Computed values

2H-gallium monoarsenide by r2SCAN+rVV10 -> total magnetic moment per atom 0.0 μ_B/atom
orthorhombic SrNi2As4 (strontium nickel arsenide) (Fddd, orthorhombic) by DFT-r2SCAN -> total magnetic moment per atom 0.0 μ_B/atom
LiI (P63mc) by DFT-r2SCAN -> total magnetic moment per atom 0.0 μ_B/atom
double perovskite Sr2LuRuO6 by DFT-HSE06 -> total magnetic moment per atom 0.0 μ_B/atom
Na2LiP3O9·4H2O (P-1) by r2SCAN+rVV10 -> total magnetic moment per atom 0.0 μ_B/atom
orthorhombic MgGaF5 (magnesium gallium fluoride) (C2221, orthorhombic) by DFT-r2SCAN -> total magnetic moment per atom 0.0 μ_B/atom
triclinic Hf7ZrO16 (hafnium zirconium oxide) (P-1, triclinic) by DFT-r2SCAN -> total magnetic moment per atom 0.0 μ_B/atom
kesterite AgCuZnSnSe4 by DFT-r2SCAN -> total magnetic moment per atom 0.0 μ_B/atom
orthorhombic NiTi2O5 (nickel titanium oxide) (Cmcm, orthorhombic) by DFT-r2SCAN -> total magnetic moment per atom 0.0 μ_B/atom
rhombohedral BaSrNBr (R-3m, rhombohedral) by r2SCAN+rVV10 -> total magnetic moment per atom 0.0 μ_B/atom
tetragonal Fe5SiB2 (I4/mcm, tetragonal) by DFT-r2SCAN -> total magnetic moment per atom 1.4 μ_B/atom; vs measured: saturation moment per atom = 1.169 μB (tetragonal Cr5B3-type, powder, 10 K, M(H) magnetisation)
Pu3Al (Pm-3m) by DFT-r2SCAN -> total magnetic moment per atom 4.4 μ_B/atom
cubic Co-Al compound Co25Al4 (I-43m, cubic) by DFT-r2SCAN -> total magnetic moment per atom 1.5 μ_B/atom
orthorhombic Sr2Cu3O5 (strontium copper oxide) (Cmmm, orthorhombic) by DFT-r2SCAN -> total magnetic moment per atom 0.0 μ_B/atom
AlNb3O9 (C2/c) by DFT-r2SCAN -> total magnetic moment per atom 0.0 μ_B/atom
orthorhombic Ni-Au-Sn compound NiAuSn (Pnma, orthorhombic) by r2SCAN+rVV10 -> total magnetic moment per atom 0.0 μ_B/atom